Calculated properties

## cubic ClCsO4 (F-43m), +1% [110] uniaxial strain, lateral dimensions fixed
DFT-PBE results
remark: without LO-TO splitting
top zone-centre optical mode: 1014 1/cm

## F4LiSc (R-3m)
SevenNet-0 (machine-learned potential) results
remark: without LO-TO splitting
top zone-centre optical mode: 470 1/cm

## GaIn3S2Se2 (P3m1)
PET-OMat-S+D3(BJ) (machine-learned potential) results
remark: without LO-TO splitting
top zone-centre optical mode: 281 1/cm

## Al4P2BiSb (Pmm2)
DFT-PBEsol results
remark: without LO-TO splitting
top zone-centre optical mode: 378 1/cm

## AsCl5 (P21/c)
PBE+D3(BJ) results
remark: without LO-TO splitting
top zone-centre optical mode: 400 1/cm

## K5PH2 (P4/mmm)
PET-OMat-S+D3(BJ) (machine-learned potential) results
remark: without LO-TO splitting
top zone-centre optical mode: 715 1/cm

## 3R-CuInO2
PET-OMat-S (machine-learned potential) results
remark: without LO-TO splitting
top zone-centre optical mode: 626 1/cm
lab value: highest zone-centre phonon 678 cm⁻¹ (3-layer polytype, powder, Raman)

## GeTi3O8 (P312), -1.5% uniaxial strain along [0001]
PET-OMat-S+D3(BJ) (machine-learned potential) results
remark: without LO-TO splitting
top zone-centre optical mode: 1021 1/cm